| Compound | Space group | System | experiment | Theory | Remark | Result |
|---|---|---|---|---|---|---|
| tetragonal Fr$_2$WOCl$_5$ | I4mm, tetragonal | - | - | HSE12 | doubtful: the average over energy may be far from the value at the Fermi level itself, and can even change the other way | electronic density of states near the Fermi level (within about 0.2 eV) 0.486 states/eV per atom |
| tetragonal Hf$_3$Au$_2$ | I4/mmm, tetragonal | - | - | mBEEF | - | electronic density of states near the Fermi level (within about 0.2 eV) 1.004 states/eV per atom |
| TiPd3 | I4/mmm | - | - | LDA (VWN) | - | electronic density of states near the Fermi level (within about 0.2 eV) 0.550 states/eV per atom; average Fermi velocity 3.410 10⁵ m/s |
| D03 Fe$_3$Si | - | - | ordered moment = 1.35 μB (DO3 ordered, for Fe, polarized neutron diffraction) | r²SCAN+SOC | - | electronic density of states near the Fermi level (within about 0.2 eV) 0.737 states/eV per atom; highest spin moment of any atom 2.618 Bohr magnetons; maximum absolute local orbital moment 0.053 Bohr magnetons |
| tetragonal ZrRu$_4$Si$_3$ | P4/mmm, tetragonal | - | - | LDA (VWN) | - | electronic density of states near the Fermi level (within about 0.2 eV) 0.241 states/eV per atom |
| orthorhombic NbPd$_2$ | Immm, orthorhombic | (100) in-plane biaxial strain of -1% | - | rVV10 | - | electronic density of states near the Fermi level (within about 0.2 eV) 0.658 states/eV per atom; average Fermi velocity 4.933 10⁵ m/s; total energy per atom referenced to zero strain 3.215 meV/atom; average in-plane stress (tensile positive) -3.043 GPa |
| orthorhombic MgZr$_3$Zn$_2$NiAl$_2$ | Amm2, orthorhombic | - | - | WC | - | electronic density of states near the Fermi level (within about 0.2 eV) 0.360 states/eV per atom |
| rhombohedral Au$_2$Cu$_3$ | R$\bar{3}$m, rhombohedral | - | - | GGA-PBEsol | - | electronic density of states near the Fermi level (within about 0.2 eV) 0.308 states/eV per atom; arithmetic mean of the Voigt and Reuss shear moduli 44.61 GPa; E$_{VRH}$ 121.9 GPa; C$_{11}$ 213.6 GPa; C$_{12}$ 118.7 GPa; C$_{13}$ 110.5 GPa |
| cubic IrPdSi | F$\bar{4}$3m, cubic | - | - | LDA | - | electronic density of states near the Fermi level (within about 0.2 eV) 0.342 states/eV per atom; average Fermi velocity 8.698 10⁵ m/s; arithmetic mean of the Voigt and Reuss shear moduli 87.57 GPa; E$_{VRH}$ 234.7 GPa; C$_{11}$ 433.1 GPa; C$_{12}$ 150.1 GPa |
| Nb4Ru2Mo3 | P-3m1 | - | - | TPSS | - | electronic density of states near the Fermi level (within about 0.2 eV) 0.636 states/eV per atom |
| cubic BaFeO$_3$ | Pm$\bar{3}$m, cubic | - | - | BEEF-vdW | - | electronic density of states near the Fermi level (within about 0.2 eV) 0.243 states/eV per atom; spin polarisation near the Fermi level -12.26 %; highest spin moment of any atom 2.969 Bohr magnetons |
| AuSn | P6/mmm | - | - | TM | - | electronic density of states near the Fermi level (within about 0.2 eV) 0.479 states/eV per atom |
| tetragonal LaPdZnGe$_2$ | I$\bar{4}$m2, tetragonal | (110) in-plane biaxial strain of -2% | - | HSE | - | electronic density of states near the Fermi level (within about 0.2 eV) 0.191 states/eV per atom; total energy per atom referenced to zero strain 8.608 meV/atom; average in-plane stress (tensile positive) -3.547 GPa |
| cubic Mg$_4$LaY | F$\bar{4}$3m, cubic | - | - | mBEEF | - | electronic density of states near the Fermi level (within about 0.2 eV) 0.859 states/eV per atom |
| SrIrSn | P4/nmm | - | - | LDA | - | electronic density of states near the Fermi level (within about 0.2 eV) 0.577 states/eV per atom |
| HfNbMo3 | R3m | on the lattice of TaNbMo3 | - | LAK | - | electronic density of states near the Fermi level (within about 0.2 eV) 0.724 states/eV per atom |